Calculations on the (010) surface of Li16Zn8Al16Se39 (P1) with r2SCAN+rVV10 (remark: perhaps lowered by a distortion) yield a surface energy of 0.7 J/m². Calculations on the (10$\bar{1}$1) surface of rhombohedral NdThB$_2$CN$_3$ (R32, rhombohedral) with r2SCAN meta-GGA (remark: may be polar) yield a surface energy of 1.6 J/m². Calculations on 2H-niobium disulfide with r2SCAN meta-GGA yield a bulk modulus of 38 GPa. In experiments on NbS2 (phase not stated), the bulk modulus is 57 GPa. With r2SCAN meta-GGA, we obtain for the (114) surface of tetragonal VCr$_2$ (I4/mmm, tetragonal) a surface energy of 2.8 J/m². Calculations on the (10-11) surface of Al16Sb19 (R3) with r2SCAN+rVV10 (remark: may be polar) yield a surface energy of 0.8 J/m². With r2SCAN meta-GGA, we obtain for ThZnAsN (R-3m) a rigidity modulus of 53 GPa and a modulus of elasticity of 136 GPa. Calculations on YTiGe (P4/nmm) with DFT (PBEsol) yield a mean atomic volume of 20 Å³ per atom. In the lab, it shows a volume of 20.85 Å³/atom (diffraction). Calculations on rhombohedral KBBF (KBe$_2$(BO$_3$)F$_2$) (R32, rhombohedral) with r2SCAN meta-GGA yield a D$_{calc}$ of 2.44 g/cm³, an energy relative to competing phases of -26 meV/atom and an atomization energy per atom of 5.81 eV per atom. Experimentally, it has a density of 2.4 g/cm³ (single crystal).